{"compound": "tetragonal BaCu6P2", "space_group": "P4/mmm", "method": "DFT-r2SCAN", "calculated Eg [eV]": 0.00}
{"compound": "orthorhombic Lu2SnO5", "space_group": "Cmcm", "method": "r2SCAN+rVV10", "calculated Eg [eV]": 3.38}
{"compound": "orthorhombic Ca2AlCrO5", "space_group": "Ima2", "method": "DFT-HSE06", "calculated Eg [eV]": 4.01}
{"compound": "CsPrCdTe3", "space_group": "Cmcm", "method": "DFT-HSE06", "remark": "4f levels left out", "calculated Eg [eV]": 2.14}
{"compound": "trigonal C5N6", "space_group": "P3221", "method": "DD-RSH-CAM", "calculated Eg [eV]": 5.23}
{"compound": "trigonal ordered Mg0.25Zn0.75S", "space_group": "P3m1", "method": "DFT-HSE06", "calculated Eg [eV]": 3.55, "lab value": "Mg0.25Zn0.75S (alloy, P63mc): band gap = 3.95 eV (film, 300 K, optical transmission)"}
{"compound": "triclinic ordered Ga1.5Al0.5O3", "space_group": "P-1", "method": "DD-r2SCANH with spin-orbit coupling", "calculated Eg [eV]": 6.12, "lab value": "Ga1.5Al0.5O3 (alloy, monoclinic beta, C2/m): band gap = 5.15 eV (film, XPS energy loss onset)"}
{"compound": "triclinic CuCd3InS5", "space_group": "P1", "method": "DFT-HSE06", "calculated Eg [eV]": 1.50}
{"compound": "tetragonal CuZn2AlTe4", "space_group": "I-42m", "method": "DD-RSH-CAM with spin-orbit coupling", "calculated Eg [eV]": 2.41}
{"compound": "orthorhombic CaSn2O5", "space_group": "Cmcm", "method": "DFT-r2SCAN", "calculated Eg [eV]": 2.27}
{"compound": "orthorhombic MgInON", "space_group": "Pca21", "method": "DFT-HSE06", "calculated Eg [eV]": 1.96}
{"compound": "monoclinic Mg2CdSe3", "space_group": "Cc", "method": "G0W0 with spin-orbit coupling", "calculated Eg [eV]": 3.40}
{"compound": "triclinic K4Ni3O6", "space_group": "P1", "method": "r2SCAN+U", "calculated Eg [eV]": 0.86}
{"compound": "tetragonal ordered AlAs0.5P0.5", "space_group": "P-4m2", "method": "DFT-HSE06", "calculated Eg [eV]": 1.90}
{"compound": "tetragonal PtSeO4", "space_group": "P42/m", "method": "DFT-HSE06", "calculated Eg [eV]": 3.61}
{"compound": "kawazulite (Bi2Te2Se)", "method": "DFT-HSE06", "calculated Eg [eV]": 0.72, "lab value": "band gap = 0.3 eV"}
{"compound": "ilmenite-type zinc metagermanate", "method": "r2SCANh", "calculated Eg [eV]": 4.27}
{"compound": "tetragonal YPd5Hg2", "space_group": "I4/mmm", "method": "DFT-r2SCAN", "calculated Eg [eV]": 0.00}
{"compound": "Cu2ZnGeTe4", "space_group": "I-4", "method": "HSE06+D3", "calculated Eg [eV]": 0.72}
{"compound": "PdAsTe", "space_group": "P213", "method": "rev-vdW-DF2", "calculated Eg [eV]": 0.00}
{"compound": "monoclinic YGa3N4", "space_group": "Cm", "method": "DFT-r2SCAN", "calculated Eg [eV]": 1.72}
{"compound": "monoclinic Cu4FeGe2S7", "space_group": "C2", "method": "DFT-HSE06", "calculated Eg [eV]": 1.85}
{"compound": "Ni3Sn2", "space_group": "Pnma", "method": "DFT-r2SCAN", "calculated Eg [eV]": 0.00}
{"compound": "tetragonal K2HgSnSe4", "space_group": "I-42m", "method": "r2SCAN+rVV10", "calculated Eg [eV]": 1.93, "lab value": "K2HgSnSe4 (tetragonal): band gap = 2.01 eV"}